crystal & symmetry & case & theory & remark & result & experimental value \\
\hline
Na2OsCl6 & R-3, No. 148 & - & GGA-PBEsol & - & maximum spin magnetic moment on a single atom 1.464 μB & - \\
CrNi6Al & P4/mmm, No. 123 & with the lattice vectors of CrNi6Sn & r²SCAN & doubtful: a control may not isolate what it is meant to, or may not be quite as described & maximum spin magnetic moment on a single atom 2.324 μB & - \\
Sr2CuF6 & Cmce, No. 64 & uniaxial strain ε = +1% along [100] & GGA-PBEsol & - & maximum spin magnetic moment on a single atom 0.701 μB; strain energy 0.358 meV atom⁻¹; σ_uniaxial (tensile > 0) 0.951 GPa & - \\
NpH3 & P-3m1 & +1.2% biaxial strain in the (0001) plane & HSE & doubtful: the result may have an error that comes from the set-up or the analysis & maximum spin magnetic moment on a single atom 2.833 μB & - \\
NiAlCl6 & C2/m & - & HSE & - & maximum spin magnetic moment on a single atom 0.964 μB & - \\
KBa2Fe6As6 & C2/m, No. 12 & - & GGA-PBE & - & maximum spin magnetic moment on a single atom 1.720 μB & - \\
SrCrO2 & P4/mmm, No. 123 & +2% isotropic strain within the (100) plane & PBE0 & - & maximum spin magnetic moment on a single atom 3.444 μB & - \\
NaCrO2 & C2/m & on the lattice of InCrO2 & HSE & - & maximum spin magnetic moment on a single atom 2.855 μB & - \\
InTi4NiSe8 & F-43m & on the lattice of InCr4NiSe8 & HSE & - & maximum spin magnetic moment on a single atom 0.525 μB & - \\
LiHoO2 & R-3m & - & r²SCAN0 & - & maximum spin magnetic moment on a single atom 3.937 μB & - \\
Ba3FeTa2O9 & P-3m1, No. 164 & - & r²SCAN & - & maximum spin magnetic moment on a single atom 3.678 μB & - \\
BaTaRhO6 & P312, No. 149 & - & PBEsol+SOC & - & maximum spin magnetic moment on a single atom 1.017 μB; max. abs. orbital moment on a single atom 0.036 μB & - \\
Cs2CaMn2Te4 & C2/m, No. 12 & - & r²SCAN & - & maximum spin magnetic moment on a single atom 4.311 μB & - \\
FePd4 & I4/m, No. 87 & ++− spin pattern & r²SCAN & - & maximum spin magnetic moment on a single atom 3.460 μB; energy relative to the FM-initialized state 84.29 meV per Fe atom & - \\
Ba4TiRu3O12 & R-3m, No. 166 & under 2.5 GPa & MS1 & - & maximum spin magnetic moment on a single atom 1.116 μB & - \\
Na2VS2F & C2/m, No. 12 & sheared by +3.38% between the [010] and [100] axes & HISS & doubtful: the result may have an error that comes from the set-up or the analysis & maximum spin magnetic moment on a single atom 1.849 μB & - \\
CoGeO3 & R32, No. 155 & AFM stacking of FM (10-10) layers & HSE & - & maximum spin magnetic moment on a single atom 2.647 μB & CoGeO3 (C2/c): ordered moment = 2.86 μB (single crystal, for Co, 3 K, single-crystal neutron diffraction) \\
Zn2CrS4 & Fmm2, No. 42 & - & r²SCAN+rVV10 & - & maximum spin magnetic moment on a single atom 2.098 μB & - \\
Ni2GeO4 & Fd-3m & at 5 GPa & GGA-PBEsol & - & maximum spin magnetic moment on a single atom 1.535 μB; median optical excitation energy 4.439 eV & Ni2GeO4 (cubic, Fd-3m) at ambient pressure: ordered moment = 2.2 μB (for Ni, 4.2 K) \\
Cr7Te8 & C2/m, No. 12 & - & HSE & - & maximum spin magnetic moment on a single atom 3.784 μB & - \\
RbCuMnTe2 & I-4m2, No. 119 & - & DFT-LDA & - & maximum spin magnetic moment on a single atom 4.194 μB & - \\
Ca2CrSbO6 & C2/m, No. 12 & magnetic moments in a 120° spiral & WC & - & maximum spin magnetic moment on a single atom 2.567 μB; energy relative to the ferromagnetically initialized state 12.25 meV per Cr atom & Ca2CrSbO6 (P21/c): ordered moment = 2.6 μB (for Cr, low-temperature neutron powder diffraction) \\
CoCrS2Br2 & - & freestanding sheet, uniaxially strained by -2% along a shortest lattice vector & HSE & - & maximum spin magnetic moment on a single atom 2.782 μB & - \\
CoRhCl6 & R-3, No. 148 & under 3 GPa & GGA-PBEsol & - & maximum spin magnetic moment on a single atom 0.000 μB & - \\
H4MnAs3NS6 & R3, No. 146 & (0001) biaxial strain, ε_∥ = +2.25%, ε_⊥ = 0 & r²SCAN0 & - & maximum spin magnetic moment on a single atom 4.619 μB & - \\
BaLaFeSbO6 & Cm, No. 8 & - & GGA-PBEsol & - & maximum spin magnetic moment on a single atom 3.548 μB & - \\
C10H10FeN4O10 & P-1, No. 2 & under 4.5 GPa & mTASK & - & maximum spin magnetic moment on a single atom 3.844 μB & - \\
Mg2MnSe3 & Imm2, No. 44 & under 1 GPa & GGA-PBEsol & - & maximum spin magnetic moment on a single atom 4.231 μB; spin-orbit-induced magnetic anisotropy energy (positive for an easy axis) -0.013 meV atom⁻¹; volumetric magnetocrystalline anisotropy K_mc (positive for easy axis, negative for easy plane) -0.084 MJ/m³; orbital magnetic moment of the most magnetic element 0.011 μB & - \\
BaSrLaFeO6 & F-43m, No. 216 & - & WC & not the ground state & maximum spin magnetic moment on a single atom 2.358 μB & - \\
SbNiF6 & R-3, No. 148 & under 4.5 GPa & HSE & - & maximum spin magnetic moment on a single atom 1.738 μB & - \\
CsMnVF6 & P-31c & - & r²SCAN & - & maximum spin magnetic moment on a single atom 4.602 μB; ΔE vs. P312 order -0.121 meV atom⁻¹ & - \\
SrBiFeNbO6 & R3, No. 146 & -1.5% isotropic strain within the (0001) plane & HSE & - & maximum spin magnetic moment on a single atom 3.574 μB; strain energy 5.102 meV atom⁻¹; mean in-plane normal stress in the tension-positive convention -4.156 GPa & - \\